* C, sheet, +1% uniaxial strain in its plane, at right angles to a shortest lattice vector, other dimensions held: GGA-PBE (remark: doubtful: the k-mesh, or the interpolation on it, may be too coarse) ⟨dNN⟩ 1.427 Å, shortest C–neighbor distance in the first coordination shell 1.427 Å, distance from C to its farthest first-shell neighbor 1.439 Å
* GeSi5 (Imm2), +2% uniaxial strain along [001]: GFN1-xTB (tight binding) lowest ω_opt(Γ) (< 0 if imaginary) 101.3 cm⁻¹
* W3MoGeSi7 (Cm): DFT-LDA calculated energy band gap 0.0 eV
* ordered Mg0.25Zn0.75S (P3m1), uniaxial ε_[0001] = -3.6%, ε⊥ = 0: PET-MAD-S 1.6 (machine-learned potential) strain energy 11.12 meV per atom, uniaxial normal stress (compression negative) -4.902 GPa
* PtS2 (P-3m1), +1% biaxial strain in the (0001) plane: MACE-MPA-0+D3(BJ) (machine-learned potential) strain energy 2.317 meV per atom, average in-plane stress (tensile positive) 2.058 GPa
* Ca2NbSnO6 (I4/m): r²SCAN average volume per atom 13 Å³/atom
* Li2ZnCoF7 (Imma): r²SCAN magnetization M 0.0 Bohr magnetons per atom
* MnAu (C2/m), (100) biaxial strain, ε∥ = -1.5%, ε⊥ = 0: GGA-PBE magnetization M 0.0 Bohr magnetons per atom
* InBr (Pm-3m): WC calculated smallest valence-to-conduction band gap at the same k-point 0.955 eV [expt.: InBr (Cmcm): smallest direct gap 2.33 eV (2 K, polarised reflection)]
* B2 PdLi, (001) biaxial strain, ε = -1%: r²SCAN (remark: without LO-TO splitting) top zone-centre optical mode 396 cm⁻¹
* ilmenite CdSnO3, (0001) biaxial strain, ε∥ = -1.5%, ε⊥ = 0: GGA-PBEsol calculated energy band gap 1.2 eV [expt.: unstrained CdSnO3 (ilmenite, R-3): band gap 3.07 eV]
* wurtzite AlN (P63mc), -2.4% uniaxial strain along [11-20], other dimensions held: MEAM (force field) strain energy 6.543 meV per atom, uniaxial normal stress (compression negative) -8.649 GPa
* hexagonal CdSe, under uniaxial strain of +3% in the [11-20] direction: Stillinger-Weber (force field) lowest ω_opt(Γ) (< 0 if imaginary) 72.81 cm⁻¹
* La2SbO2 (I4/mmm), constrained to the La2BiO2 lattice: r2SCAN+rVV10 density of electronic states g(E) within roughly 0.2 eV on either side of the Fermi level 0.168 states/eV per atom
* Mn3Ge (P6_3/mmc), (10-10) biaxial strain, ε∥ = +3.6%, ε⊥ = 0: GGA-PBE magnetization M 1.4 Bohr magnetons per atom [expt.: unstrained Mn3Ge (D0_22, I4/mmm): saturation moment per atom 0.23 μB (298 K, composition Mn3.4Ge)]
* MoTiTe4 (P4/mmm): HSE magnetization M 0.5 Bohr magnetons per atom